First-principles data

formula  symmetry  case  method  remark  result  observed
BaLuMn₂O₆  P4/mmm  -  DFT-PBEsol  -  c12 127.3 GPa; c13 105.8 GPa; c33 320.2 GPa; c44 97.66 GPa; Poisson's ratio ν_H in the Hill approximation 0.265; longitudinal sound speed in the polycrystalline material 6.323 km s⁻¹  -
W2Ru7Co  P3m1  +4.5% shear strain between [1-100] and [0001]  DFT-PBEsol  -  DOS within ~0.2 eV of E_F 0.903 states/eV per atom; spin polarisation in the vicinity of the Fermi level -2.80 %; max. atomic spin moment m_s 0.511 μ_B; E_strained − E_unstrained 13.13 meV per atom; shear stress σ_s 6.797 GPa  -
silver cyanide  R3m  biaxially strained by -0.5% in the (11-20) plane  r2SCAN+D3(BJ)  doubtful: it relaxed to a cell whose proportions differ from the given one's by over 8%  calculated bandgap 3.08 eV  -
IrPdSi  P4/nmm  -  DFT (r2SCAN)  -  DOS within ~0.2 eV of E_F 0.662 states/eV per atom  -
C₆H₈Al₂O₄  P-1  +2% [001] uniaxial strain  rVV10  -  CBM effective mass 0.81 m_e  -
MgCoIr2B  P4/mmm  -  BEEF-vdW  -  calculated bandgap 0.00 eV  -
YAgAl  P-6m2  -  DFT (r2SCAN)  -  volume per atom 21.6 Å³/atom  -
Pt₂Si₃  P6₃/mmc  -0.5% [11-20] uniaxial strain  LDA (VWN)  -  DOS within ~0.2 eV of E_F 0.303 states/eV per atom  -
Hg₃MgTe₄  R3m  -  hybrid DFT (HSE06)  -  volume per atom 34.9 Å³/atom  -
Li₂PdIn  F-43m  -  DFT-PBEsol  -  volume per atom 15.7 Å³/atom  -
Hf₅C₄As  Immm  -  DFT (r2SCAN)  -  volume per atom 13.9 Å³/atom  -
Ba₂AgAuIn  Imm2  -  PET-MAD-S 1.6 (machine-learned potential)  without LO-TO splitting  top zone-centre optical mode 103 1/cm  -
C6N6Se3  P21  at 2 GPa  rVV10  -  volume per atom 14.2 Å³/atom  C6N6Se3 (Pbca) at ambient pressure: volume = 20.38 Å³/atom (diffraction)
CuAl2O4  Fd-3m  +1% uniaxial strain along [001]  TPSS  -  magnetic moment per atom 0.14 μ_B/atom  -
Ag3PS4  Pmn21  -3.6% uniaxial strain along [010]  PBEsol+D3  -  calculated lowest direct bandgap 1.239 eV  unstrained Ag3PS4 (Pmn21): band gap = 2.43 eV (powder, diffuse reflectance)
Tl₄Se₅Te  I4/m  -  SevenNet-l3i5 (machine-learned potential)  -  enthalpy of formation -0.24 eV per atom  -
CuZrP2  P4/nmm  -  mBEEF  -  DOS within ~0.2 eV of E_F 0.307 states/eV per atom  -
γ-Cu₃Sn  -  at a pressure of 8 GPa  PBEsol+D3(BJ)  -  DOS within ~0.2 eV of E_F 0.196 states/eV per atom; ⟨v_F⟩ 13.15 10⁵ m/s  -
Sn2VTe4  P-1  -  DFT-PBEsol  -  enthalpy of formation -0.19 eV per atom  -
h-tungsten(VI) oxide  P6/mmm  biaxially strained by +1% in the (11-20) plane  hybrid DFT (HSE06)  -  lattice strain Δd/d_0 of the (11-20) planes -0.318 %  -
CuHgInTe₃  Cm  -  hybrid DFT (HSE06)  -  calculated lowest direct bandgap 0.526 eV  -
InGaAl₈As₄P₆  Pm  -  PET-MAD-S 1.6 (machine-learned potential)  -  volume per atom 21.9 Å³/atom  -
NaCoRhF6  P312  -  PET-OMat-S (machine-learned potential)  -  volume per atom 13.8 Å³/atom  -
Li₄BiMn₃O₈  R-3m  -  PBE+U  -  max. atomic spin moment m_s 4.370 μ_B  -